[GGA-PBEsol] tetragonal ordered Cd0.5Zn0.5Te [P-4m2], lattice fixed to that of HgZnTe2: mean distance to the nearest neighbour = 2.691 Å, mean distance from the Cd site to its 4 nearest neighbours = 2.801 Å
[GFN1-xTB (tight binding)] cubic BAs [F-43m], at 6 GPa: volume = 12.6 Å³/atom; vs measured: BAs (F-43m) at ambient pressure: volume = 13.63 Å³/atom (diffraction)
[PET-OMat-S (machine-learned potential)] antiperovskite BInSc3: lowest optical phonon at the zone centre (negative if imaginary) = 117.5 cm⁻¹
[GGA-PBE] orthorhombic C2TaW [Imm2]: volume = 11.0 Å³/atom
[GGA-PBEsol] T2-Al2C2Mg [P-3m1], [11-20] axis strained uniaxially by +1%: lattice constant a = 3.374 Å, lattice constant c = 5.765 Å, density = 2.969 g/cm³, mean distance to the nearest neighbour = 2.097 Å, shortest distance from Mg to its first shell of neighbours = 2.465 Å, longest distance from Mg to its first shell of neighbours = 2.813 Å; vs measured: unstrained Al2C2Mg (P-3m1): a = 3.377 Å
[LDA] Ba2Mg4SbAs3 [Cm]: volume = 26.9 Å³/atom
[HSE06] antifluorite Li2Te, +2.4% axial strain along [111] at fixed cross-section: calculated smallest direct gap = 3.791 eV
[GGA-PBE] hexagonal ordered MoSb0.5P0.5 [P-6m2]: density of states within about 0.2 eV of the Fermi level = 0.635 states/eV per atom, mean Fermi velocity = 4.537 10⁵ m/s
[GGA-PBEsol] w-BN, pressure: 2.5 GPa: volume = 5.8 Å³/atom; vs measured: BN (F-43m) at ambient pressure: volume = 5.91 Å³/atom (diffraction)
[WC] trigonal AlAs2Sc [P3m1]: mean electron effective mass = 0.71 m_e
[GGA-PBEsol] tetragonal AsGa3P2 [I-4m2]: volume = 20.9 Å³/atom
[GFN1-xTB (tight binding)] zinc-blende Si0.5Ge0.5, pressure: 0.5 GPa: mean electron effective mass = 0.30 m_e
[r²SCAN] hexagonal Au2K [P6/mmm]: resistivity from phonons at 300 K (in the basal plane) = 8.436 μΩ cm, resistivity from phonons at 300 K (along c) = 160.7 μΩ cm, electron-phonon coupling constant λ = 0.263, electrons' mean free path at 300 K = 18.93 nm
[GGA-PBEsol] B1 CHf: volume = 12.2 Å³/atom
[revPBE] TiTaC [P3m1]: formation energy = -0.63 eV/atom
[GGA-PBEsol] hexagonal NTi2Y [P63/mmc], lattice fixed to that of Ti2InN: density of states within about 0.2 eV of the Fermi level = 1.050 states/eV per atom
[r²SCAN] B2 CaPd: phonon-limited resistivity at 300 K = 7.3 μΩ cm
[GGA-PBEsol] cubic Li2O [Fm-3m], pressure: 2 GPa (remark: without LO-TO splitting): highest zone-center phonon frequency = 551 cm-1; vs measured: Li2O (antifluorite, Fm-3m) at ambient pressure: highest zone-centre phonon = 520 cm⁻¹ (powder, Raman spectroscopy)
[LAK] rhombohedral ordered In0.5Ga0.5N [R-3m]: calculated smallest direct gap = 1.655 eV; vs measured: In0.5Ga0.5N (alloy, wurtzite, P63mc): band gap = 1.75 eV (film, 295 K, optical absorption)
[B3PW91] zinc-blende GaSb: calculated band gap = 1.04 eV; vs measured: band gap = 0.8 eV (80 K, optical absorption edge)
[GGA-PBE] C [Fd-3m]: calculated band gap = 4.49 eV; vs measured: band gap = 5.45 eV (diamond, undoped)
[LDA] wurtzite AlN [P63mc], (0001) biaxial strain, ε = -1%: hole mass (harmonic mean over directions) = 0.685 m_e, energy relative to the unstrained cell = 3.076 meV/atom, mean in-plane stress, positive in tension = -4.900 GPa
[r²SCAN] InB3N4 [P-43m], -0.75% biaxial strain in the (001) plane: volume = 8.0 Å³/atom
[GGA-PBEsol] rhombohedral AgS2Sc [R-3m] (remark: without LO-TO splitting): highest zone-center phonon frequency = 290 cm-1
[GFN1-xTB (tight binding)] Pd [Fm-3m], +1.12% shear strain between [110] and [001]: energy relative to the unstrained cell = 0.077 meV/atom, shear stress = 0.221 GPa
[SevenNet-0 (machine-learned potential)] cubic PRh2 [Fm-3m]: volume = 14.4 Å³/atom; vs measured: volume = 13.85 Å³/atom (diffraction)
[GGA-PBEsol] GaBP2 [P3m1], +1% biaxial strain in the (0001) plane: calculated smallest direct gap = 0.905 eV
[LDA] CdCl2-type Br2Cd, (0001) in-plane biaxial strain of +2.4%, no out-of-plane cell relaxation: calculated smallest direct gap = 2.404 eV; vs measured: unstrained Br2Cd (R-3m): band gap = 4.47 eV
[r²SCAN] phi-AgIn2 [I4/mcm], +1% biaxial strain in the (001) plane: volume = 22.7 Å³/atom; vs measured: unstrained AgIn2 (I4/mcm): volume = 22.17 Å³/atom (diffraction)
[GGA-PBEsol] trigonal Be2MgN2 [P-3m1], pressure: 4.5 GPa: change in volume = -2.218 %
[GGA-PBEsol] tetragonal As3GaIn2 [I-4m2]: formation energy = -0.22 eV/atom
[GGA-PBEsol] rhombohedral Sb [R-3m]: elastic constant C44 = 41.08 GPa, Poisson's ratio (Hill average) = 0.236, longitudinal speed of sound in a polycrystal = 3.493 km/s, transverse speed of sound in a polycrystal = 2.054 km/s, elastic Debye temperature = 218.6 K; vs measured: C44 = 39.5 GPa (α-As type), Poisson's ratio = 0.251, longitudinal speed of sound = 3140 m/s (rhombohedral, 293 K), transverse speed of sound = 1800 m/s, or 1.8 km/s (α-As type), Debye temperature = 211 K (rhombohedral)